Computed values

Q: What does DFT-HSE06 give for LiInP2Se6 (space group C2)?
A: The calculated direct gap E_g^dir is 2.31 eV and the calculated E_g^SOC is 2.01 eV.

Task: estimate the DFT-HSE06 result for BaY2O4 (space group Cmcm).
Answer: calculated direct gap E_g^dir 4.44 eV and calculated E_g^SOC 4.40 eV

Q: What does GW (G0W0@r2SCAN) give for α-Mg2V2O7?
A: The calculated direct gap E_g^dir is 5.70 eV, the quasiparticle weight at the valence band maximum is 0.75 and the Z(CBM) is 0.74.

Q: What does r2SCAN+U give for BiMnGeO5 (space group C2/c)?
A: The calculated direct gap E_g^dir is 1.81 eV and the calculated E_g^SOC is 1.73 eV.

Q: What does DFT-HSE06 give for Ca3Sb2 (space group Pnma)?
A: The calculated direct gap E_g^dir is 1.43 eV, the calculated E_g^SOC is 1.09 eV and the calculated smallest direct gap including spin–orbit coupling (SOC) is 1.40 eV.

Task: estimate the DFT-HSE06 result for Ra2PdAmO6 (space group Fm-3m).
Answer: calculated direct gap E_g^dir 1.18 eV

Task: estimate the DFT-HSE06 result for TlPdPaS3 (space group Cmcm).
Answer: calculated direct gap E_g^dir 1.53 eV, calculated E_g^SOC 1.09 eV and calculated smallest direct gap including spin–orbit coupling (SOC) 1.34 eV

Task: estimate the r2SCAN+rVV10 result for InGa4S7 (space group Pmn21).
Answer: calculated direct gap E_g^dir 0.93 eV

Q: What does DFT-HSE06 give for CaBi2ZrO6 (space group R3)?
A: The calculated direct gap E_g^dir is 4.40 eV, the calculated E_g^SOC is 3.71 eV and the calculated smallest direct gap including spin–orbit coupling (SOC) is 3.77 eV.

Task: estimate the DFT-HSE06 result for Pb2CoWO6 (space group C2/m).
Answer: calculated direct gap E_g^dir 3.13 eV and calculated E_g^SOC 2.91 eV

Q: What does DFT-HSE06 give for FrNiFeF6 (space group Imma)?
A: The calculated direct gap E_g^dir is 3.52 eV and the calculated E_g^SOC is 3.38 eV.

In experiments on Sr2MgWO6 (I4/m), the band gap is 3.6 eV (powder, diffuse reflectance). In experiments on Sr2MgWO6 (phase not stated), the optical gap is 3.6 eV (absorption onset, approximate).
Q: What does DFT-HSE06 give for Sr2MgWO6 (space group Fm-3m)?
A: The calculated direct gap E_g^dir is 4.41 eV, the calculated E_g^SOC is 4.31 eV and the calculated smallest direct gap including spin–orbit coupling (SOC) is 4.31 eV.

Q: What does DFT-HSE06 give for C8H10Cl2MnN4O2 (space group C2/c)?
A: The calculated direct gap E_g^dir is 2.84 eV.

Task: estimate the DFT-HSE06 result for Li2TcGaH6 (space group Cm).
Answer: calculated direct gap E_g^dir 3.74 eV and calculated E_g^SOC 3.07 eV

Q: What does DFT-HSE06 give for RbMg2In2Cl7 (space group C2/m)?
A: The calculated direct gap E_g^dir is 4.24 eV and the calculated E_g^SOC is 4.21 eV.

Task: estimate the DFT-HSE06 result for RbAmGeS4 (space group P21).
Answer: calculated direct gap E_g^dir 2.04 eV

Task: estimate the DFT-HSE06 result for C10H14B2Cl4N2O4Pt (space group P-1).
Answer: calculated direct gap E_g^dir 3.57 eV, calculated E_g^SOC 3.27 eV and calculated smallest direct gap including spin–orbit coupling (SOC) 3.27 eV

Q: What does DFT-HSE06 give for C22H26CuF6N6O2Si (space group P-1)?
A: The calculated direct gap E_g^dir is 3.38 eV.

Task: estimate the DFT-HSE06 result for BaMnUO6 (space group P312).
Answer: calculated direct gap E_g^dir 3.64 eV and calculated E_g^SOC 3.17 eV

Task: estimate the DFT-HSE06 result for Li2BaP2O7 (space group C2/c).
Answer: calculated direct gap E_g^dir 7.56 eV and calculated E_g^SOC 7.43 eV

Q: What does DFT-HSE06 give for ordered RbSr0.5Ca0.5Br3 (space group P21/c)?
A: The calculated direct gap E_g^dir is 5.89 eV, the calculated E_g^SOC is 5.71 eV and the calculated smallest direct gap including spin–orbit coupling (SOC) is 5.71 eV.

Q: What does DFT-r2SCAN give for Rb2Ba2IrO6 (space group C2/m)?
A: The calculated direct gap E_g^dir is 1.10 eV and the calculated E_g^SOC is 0.83 eV.

When BiCrO3 (monoclinic distorted perovskite, C2/c) is measured, the band gap is 1.4 eV (powder, soft X-ray emission and absorption).
Task: estimate the DFT-HSE06 result for BiCrO3 (space group Pnma).
Answer: calculated direct gap E_g^dir 3.57 eV and calculated E_g^SOC 2.82 eV

Q: What does DFT-HSE06 give for NaRh(CO3)2 (space group R-3)?
A: The calculated direct gap E_g^dir is 3.96 eV and the calculated E_g^SOC is 3.91 eV.

Task: estimate the DFT-HSE06 result for Na3Sr2EuBiP2 (space group Amm2).
Answer: calculated direct gap E_g^dir 1.03 eV

Q: What does DFT-HSE06 give for Rb2PbPuSe4 (space group P2/m)?
A: The calculated direct gap E_g^dir is 0.88 eV.

Task: estimate the DFT-HSE06 result for C2H10K4N2OPbSe4 (space group P-1).
Answer: calculated direct gap E_g^dir 2.23 eV, calculated E_g^SOC 2.19 eV and calculated smallest direct gap including spin–orbit coupling (SOC) 2.19 eV

Q: What does DFT-HSE06 give for Li4MnRhO6 (space group C2)?
A: The calculated direct gap E_g^dir is 1.70 eV.

Task: estimate the DFT-HSE06 result for Bi2CoPtO8 (space group Cmmm).
Answer: calculated direct gap E_g^dir 0.48 eV

In the lab, MgF2 (P42/mnm) shows a band gap of 12.2 eV and an optical gap of 11.8 eV (single crystal).
Task: estimate the DFT-HSE06 result for rutile MgF2 (space group P42/mnm).
Answer: calculated direct gap E_g^dir 9.47 eV and calculated E_g^SOC 9.47 eV

Task: estimate the DFT-HSE06 result for SnF4 (space group Ccce).
Answer: calculated direct gap E_g^dir 5.52 eV, calculated E_g^SOC 5.52 eV and calculated smallest direct gap including spin–orbit coupling (SOC) 5.52 eV

Task: estimate the DFT-HSE06 result for Tl3Y2PuTe6 (space group C2/m).
Answer: calculated direct gap E_g^dir 1.37 eV